AlAsBeTe (space group Pmm2) by r²SCAN -> ε<sub>∞</sub> (r2SCAN) 7.88
Ge<sub>4</sub>SSe<sub>3</sub> (space group P-1) by r2SCAN+rVV10 -> magnetic moment per atom 0.00 μ_B/atom
Mo2Al2GeSi (space group P4mm) by r²SCAN -> magnetic moment per atom 0.00 μ_B/atom
CsRbTlAsTe3 (space group P213), (110) surface by r2SCAN+rVV10 -> γ<sub>surf</sub> 0.26 J m⁻²
MgWC2 (space group R-3m) by r²SCAN -> current spin polarisation (positive for majority spin) 0.00 %, smallest principal plasma frequency 3.93 eV, plasma frequency maximized over polarization directions 4.22 eV, resistivity scaling figure of merit ρ<sub>0</sub> × λ 18.3 10⁻¹⁶ Ω m², ρλ along the best axis 17.7 10⁻¹⁶ Ω m², worst-axis ρλ product 19.6 10⁻¹⁶ Ω m²
cupric fluoride (space group P4<sub>2</sub>/mnm) by HSE -> highest zone-centre vibrational wavenumber from HSE06, excluding the LO shift 499 cm⁻¹, band strength A of the most intense infrared absorption with the HSE06 hybrid functional 283 km/mol per formula unit, volume-normalised total infrared band strength at the HSE06 level 15.02 km/mol per Å³, HSE06 intensity of the strongest IR band as a share of the total IR intensity 49 %, position of the strongest IR peak (HSE06) 416 cm⁻¹
mercurous molybdate (space group P2<sub>1</sub>/c), (101) slab by r²SCAN -> γ<sub>surf</sub> 0.29 J m⁻²
CaNiAl4Ge2 (space group R-3m), (0001) surface, no spin by r²SCAN -> γ<sub>surf</sub> 1.12 J m⁻²
Li<sub>6</sub>S<sub>2</sub>Te (space group P-3m1) by HSE06+D3 -> average volume per atom 16.2 Å³/atom
tetragonal dimolybdenum boride (space group I4/mcm) by r²SCAN -> compression modulus 305 GPa; vs experiment: bulk modulus = 310 GPa (powder, XRD in a diamond anvil cell to 40 GPa)
AuSn<sub>3</sub>Sr<sub>3</sub> (space group C2/m) by isotropic Eliashberg theory in r2SCAN -> superconducting transition temperature from isotropic Eliashberg theory 0.0 K
Ag<sub>3</sub>NaS<sub>8</sub>Sc<sub>4</sub> (space group C2) by r²SCAN -> G 28 GPa, elastic modulus 74 GPa
LuZrCdTl5 (space group P4/mmm), (113) surface by r²SCAN -> electron work function 3.89 eV
spinel-type dilithium molybdate by GGA-PBEsol -> G 37 GPa, elastic modulus 95 GPa
calcium manganate (space group Pnma) by r2SCANh -> computed direct gap E<sub>g</sub>^dir 2.44 eV, ρ<sub>calc</sub> 4.68 g/cc, E<sub>hull</sub> (compound itself excluded from the hull) 9 meV/atom; vs experiment: band gap = 1.55 eV (onset of optical conductivity)
Na<sub>2</sub>NbO<sub>4</sub>Ta (space group Pm) by HSE -> computed energy band gap 0.72 eV